Calculated properties

Within r2SCAN meta-GGA, FeNi2Pt in Pmmm (remark: doubtful: it includes the strain energy of another functional's geometry) is found to have an enthalpy of formation of -0.14 eV/atom.
ReMoO6 in P4/mmm (biaxial ε∥ = +0.8%, (001) plane) was studied in DFT (PBEsol), where its volume per atom equals 13.7 Å³/atom.
rock-salt gallium(II) telluride was studied in r²SCAN+D3(BJ) (remark: doubtful: it includes the strain energy of another functional's geometry), where its enthalpy of formation equals -0.24 eV/atom. Experimentally, GaTe (C2/m) has a formation enthalpy of -78.8 kJ/mol (298 K, calorimetry).
Y2Sc2GaN5 in R3m (at the lattice parameters of Y2Sc2InN5) was studied in DFT (PBEsol), where its ⟨dNN⟩ equals 2.308 Å and its average of the 6 shortest interatomic distances from the Ga site equals 2.256 Å.
tantalum(V) oxide (Ta2O5) in Pmmn (biaxial ε∥ = +1.5%, (001) plane) was studied in DFT (PBEsol), where its harmonic mean of the directional hole effective masses equals 2.219 m_e, its E_strain equals 10.30 meV per atom and its ⟨σ∥⟩ (tension positive) equals 8.123 GPa.
Within SevenNet-0 (machine-learned potential), rock-salt GeSe in Fm-3m is found to have a volume per atom of 23.2 Å³/atom. In the lab, GeSe (Pnma) shows a volume of 22.57 Å³/atom (diffraction).
Within WC, HfSi3O8 in C2 (+1.6% uniaxial strain along [001], other dimensions held) is found to have an electron band mass of 0.76 m_e.
Within PET-MAD-S 1.6+D3(BJ) (machine-learned potential), γ-gallium(II) selenide is found to have a lowest ω_opt(Γ) (< 0 if imaginary) of 58.09 cm^-1.
Within Stillinger-Weber (force field), wurtzite gallium(III) nitride (uniaxial [1-100] strain of -1.2%) (remark: without LO-TO splitting) is found to have a top zone-centre optical mode of 871 cm^-1. As measured, unstrained GaN (P63mc) has a highest zone-centre phonon of 692 cm⁻¹ (300 K, inelastic x-ray scattering).
HfZrTiN3 in Imm2 was studied in r2SCAN meta-GGA, where its cell parameter a equals 3.160 Å, its cell length b equals 4.466 Å, its unit-cell parameter c equals 9.473 Å, its crystallographic density Dx equals 8.933 g/cm^3, its ⟨dNN⟩ equals 2.205 Å and its shortest Zr–neighbor distance in the first coordination shell equals 2.233 Å.
CrAuO2 in R-3m (at p = 10 GPa) was studied in SevenNet-l3i5 (machine-learned potential), where its B0 equals 184 GPa.
δ′-LiAl3 in Pm-3m was studied in r²SCAN+D3(BJ)-ATM, where its volume per atom equals 15.7 Å³/atom.
Y6InAlN8 in C2/m was studied in DFT (PBEsol), where its crystallographic density Dx equals 6.126 g/cm^3, its ⟨dNN⟩ equals 2.325 Å, its cell parameter a equals 21.68 Å, its cell length b equals 3.383 Å, its unit-cell parameter c equals 5.842 Å and its lattice parameter β (conventional cell) equals 94.86 deg.
Cu2CdSiSe4 in I-4 (biaxial ε∥ = -1.2%, (001) plane) was studied in DFT (PBEsol), where its calculated smallest direct gap equals 0.417 eV.
Pb3HgSe4 in R-3m was studied in MACE-MPA-0 (machine-learned potential), where its enthalpy of formation equals -0.44 eV/atom.
Within WC, CoCuSn2 in P-3m1 (-1.5% biaxial strain in the (11-20) plane, other dimensions held) is found to have an electronic DOS in a window of about ±0.2 eV centered on the Fermi energy of 0.619 states/eV per atom and an average vF of 5.579 10⁵ m/s.